DFT results

## cubic cadmium selenide (F-43m)
B3LYP results
calculated least direct gap: 1.54 eV
lab value: band gap = 1.7 eV (sphalerite, 300 K, direct)

## monoclinic Cu2PbO2 (C2/c), on the r2SCAN structure
PBE0 results
calculated least direct gap: 2.42 eV
lab value: band gap = 1.7 eV (powder, optical measurement)

## cubic Eu3Fe5O12 (europium iron garnet) (Ia-3d)
r2SCAN0 results
calculated least direct gap: 4.44 eV

## chalcopyrite CuGaSe2 (I-42d), on the r2SCAN structure
HLE17 results
calculated least direct gap: 0.74 eV
lab value: band gap = 1.63 eV (chalcopyrite, 298 K, one of two listed values)